Calculations on Mo₃Ir₂ (space group No. 123) with DFT (r2SCAN) yield a calculated band gap of 0.00 eV.
Calculations on YCuO3 (space group Pm-3m) with hybrid DFT (HSE06) yield a calculated band gap of 0.00 eV.
Calculations on MnSiN₂ (space group No. 194) (in the MnCN₂ lattice) with HISS yield a calculated band gap of 0.00 eV. Experimentally, unstrained MnSiN2 (Pna21) has a band gap of 3.5 eV (powder, diffuse reflectance).
With HISS, we obtain for HfVNi4 (space group Pmmn) (on the lattice of VMoNi4) a calculated band gap of 0.00 eV.
Calculations on ferruccite (NaBF₄) (space group No. 63) (uniaxial strain ε = +1.2% along [001]) with HSE06@PBE yield a calculated band gap of 10.30 eV.
Calculations on NbB₄ (space group No. 71) with HISS yield a calculated band gap of 0.00 eV.
Calculations on Se (space group No. 4) with GW (G0W0@r²SCAN) yield a calculated band gap of 0.92 eV. When Se (hexagonal (grey, metallic), P3121) is measured, the band gap is 1.79 eV (300 K).
Calculations on CoPdB₂ (space group No. 26) with hybrid DFT (HSE06) yield a calculated band gap of 0.00 eV.
Calculations on NbPt₄Se₈Te₂ (space group No. 156) (under an applied pressure of 1 GPa) with HSE06+D3(BJ) yield a calculated band gap of 0.00 eV.
With DD-r²SCANH, we obtain for C₉H₇N₅ (space group No. 2) (under an applied pressure of 4.5 GPa) a calculated band gap of 5.70 eV.
Calculations on HfZr₃Se₈ (space group No. 115) with PBE0@PBE yield a calculated band gap of 1.94 eV.
With HSE06@PBE, we obtain for Mo4Te7Se (space group Cm) (-3.6% biaxial strain in the (100) plane, other dimensions held) a calculated band gap of 0.98 eV.
Calculations on Bi₂InS₄Cl (space group No. 12) with DSH yield a calculated band gap of 2.50 eV.
Calculations on ZnO (space group No. 156) (uniaxial strain ε = -1.2% along [11-20]) with DFT (r2SCAN) yield a calculated band gap of 1.13 eV. Measurements on unstrained ZnO (phase not stated) find a band gap of 3.35 eV (bulk, listed as optical band gap).
Calculations on TiCr₂AlC₂ (space group No. 194) (strained +2.25% in shear between [11-20] and [0001]) with hybrid DFT (HSE06) yield a calculated band gap of 0.00 eV.
Calculations on Ca₄Bi₂O (space group No. 139) ((100)-plane biaxial strain: +4.5%) with hybrid DFT (HSE06) yield a calculated band gap of 1.17 eV.
Calculations on LaLuV2O8 (space group I-4m2) with v2-sregTM yield a calculated band gap of 3.10 eV.
Calculations on C15 ZrCo₂ (space group No. 227) with hybrid DFT (HSE06) yield a calculated band gap of 0.00 eV.
With hybrid DFT (HSE06), we obtain for kiddcreekite Cu₆SnWS₈ a calculated band gap of 1.66 eV.
Calculations on Ga₄Al₃P₃As₄ (space group No. 44) with GW (G0W0@r²SCAN) yield a calculated band gap of 1.98 eV.
Calculations on ZrPt₂Se₆ (space group No. 12) ((001)-plane biaxial strain: -1.2%) with PBEsol0 yield a calculated band gap of 1.67 eV.
With DD-r²SCANH, we obtain for GaVO4 (space group Pnc2) (on the lattice of GaNbO4) a calculated band gap of 3.15 eV.
With hybrid DFT (HSE06), we obtain for fcc NpH₂ (+2.4% (001) biaxial strain, out-of-plane dimension fixed) (remark: not the ground state) a calculated band gap of 0.00 eV.
With HSE12, we obtain for ScBiSe₃ (space group No. 11) a calculated band gap of 1.75 eV.